NiYSb in F-43m by SevenNet-l3i5+D3(BJ) (machine-learned potential) → longitudinal sound velocity vl (polycrystalline) 4.715 km s⁻¹, polycrystalline transverse sound velocity 2.295 km s⁻¹, Debye temperature ΘD from the average sound velocity 279.4 K
Cd₂PbTe₃ in P3m1 by PET-OMat-S (machine-learned potential) (remark: without LO-TO splitting) → highest-frequency Γ mode without LO–TO splitting 135 1/cm
Cd₃Au₂Ni₃ in Pmmm, ε_biax = +1.6% in the (001) plane by PET-OMAD-S (machine-learned potential) → volume per atom 15.3 Å³/atom
γ-Si₃N₄, at 6 GPa by PBEsol (remark: without LO-TO splitting) → highest-frequency Γ mode without LO–TO splitting 979 1/cm; vs lab value: Si3N4 (P63/m) at ambient pressure: highest zone-centre phonon = 1047 cm⁻¹ (Raman)
L21 AlFe₂Mn, ε_[110] = +2.4%, uniaxial by PBEsol (remark: not the ground state) → ⟨vF⟩ 1.204 10⁵ m/s, maximum site-projected spin moment 2.234 Bohr magnetons, energy relative to the unstrained structure 6.961 meV/atom, σ_uniaxial (tensile > 0) 8.404 GPa
2H-WSe₂, ε_biax = -2% in the (0001) plane by GFN1-xTB (tight binding) → volume per atom 18.2 Å³/atom; vs lab value: unstrained WSe2 (P63/mmc): volume = 20.15 Å³/atom (diffraction)
ordered Zr₀.₂Ti₀.₈N in C2/m, ε_[010] = -2%, uniaxial by GFN1-xTB (tight binding) → volume per atom 9.2 Å³/atom
Zr₂BiNaO₆ in P4mm by PBE → frequency of the lowest Γ-point optical mode (negative values denote imaginary frequencies) -52.81 1/cm, average ε∞ 4.862, direction-averaged n(0) 2.205, extraordinary minus ordinary refractive index -0.025
ordered NbAs₀.₂₅P₀.₇₅ in Pmm2, ε_biax = +1% in the (001) plane by r²SCAN → unit-cell edge length a 3.391 Å, unit-cell parameter b 3.408 Å, lattice constant c 11.43 Å, density 6.781 g/cm^3, mean nearest-neighbour distance 2.554 Å, minimum distance from Nb to its nearest neighbors 2.535 Å
PdLi₂O₂ in Immm, ε_[010] = -1.5%, uniaxial by r²SCAN+rVV10 → energy relative to the unstrained structure 1.183 meV/atom, σ_uniaxial (tensile > 0) -2.086 GPa
AgRbO in P4/nmm by PBEsol+D3(BJ) (remark: doubtful) → orientationally averaged effective hole mass (harmonic average) 2.834 mₑ
Co₃YB₂ in P6/mmm by PBE → unit-cell edge length a 5.000 Å, lattice constant c 3.024 Å, density 7.286 g/cm^3, mean nearest-neighbour distance 2.223 Å, minimum distance from Y to its nearest neighbors 2.887 Å, maximum distance from Y to its first-shell neighbors 3.024 Å; vs lab value: a = 5.031, c = 3.036 Å (polycrystal, powder XRD)